compound & space group & system & functional & remark & top optical phonon [cm-1] & experiment \\
\hline
VSi & Cmmm & on the lattice of TiSi & MACE-MPA-0 (machine-learned potential) & without LO-TO splitting & 268 & - \\
ScOCl & P4/nmm, tetragonal & - & PET-OMat-S+D3(BJ) (machine-learned potential) & doubtful: it relaxed to a cell whose proportions differ from the given one's by over 8%; without LO-TO splitting & 608 & - \\
wurtzite CdS & - & uniaxially strained by +2% along [112̄0], zero transverse strain & DFT-PBEsol & without LO-TO splitting & 288 & CdS (F-43m): highest zone-centre phonon 246 cm⁻¹ (film, 4.1 nm, 100 K, in situ resonant Raman) \\
ordered Si₀.₅Ge₀.₅ & P3m1, trigonal & -0.75% uniaxial strain parallel to [0001] & Tersoff (force field) & without LO-TO splitting & 522 & Si0.5Ge0.5 (diamond-type random alloy, Fd-3m): highest zone-centre phonon 490 cm⁻¹ (film, 300 K, Raman scattering) \\
CdZn₃Se₂Te₂ & Pm, monoclinic & - & Stillinger-Weber (force field) & without LO-TO splitting & 305 & - \\
GaPNSb & P3m1 & - & SevenNet-0 (machine-learned potential) & doubtful: it relaxed to a cell whose proportions differ from the given one's by over 8%; without LO-TO splitting & 823 & - \\
Hf₂Ga₆C & Fm3̄m, cubic & - & DFT-PBEsol & without LO-TO splitting & 273 & - \\
cubic antiperovskite Ca₃PbO & - & uniaxially strained by +2% along [110], zero transverse strain & DFT (r2SCAN) & without LO-TO splitting & 293 & - \\
ordered Ga₀.₅Al₀.₅Sb & R3m, rhombohedral & [11̄00]–[112̄0] shear strain: +3.38% & DFT-PBE & without LO-TO splitting & 312 & - \\
HfTaSe₄ & - & 2D form, biaxially strained in plane by -1.5% & DFT-PBE & without LO-TO splitting & 246 & - \\
2H-GaP & - & - & DFT-PBE & without LO-TO splitting & 354 & GaP (zinc blende, F-43m): highest zone-centre phonon 367 cm⁻¹ (Raman spectroscopy) \\
PbHgSTe & P3m1, trigonal & in the unit cell of CdHgSTe & PET-OMat-S (machine-learned potential) & without LO-TO splitting & 189 & - \\
Ca₂H₃NO₆ & P6̄2m, hexagonal & - & DFT-PBEsol & without LO-TO splitting & 3706 & - \\
C₇Sn & Cm, monoclinic & - & GFN1-xTB (tight binding) & doubtful: it relaxed to a cell whose proportions differ from the given one's by over 8%; without LO-TO splitting & 1386 & - \\
InAlPAs & R3m, rhombohedral & - & PBEsol+D3 & without LO-TO splitting & 428 & - \\
ordered Ge₀.₃₇₅Si₀.₆₂₅ & Amm2, orthorhombic & -2.4% uniaxial strain parallel to [010] & SevenNet-l3i5 (machine-learned potential) & without LO-TO splitting & 438 & - \\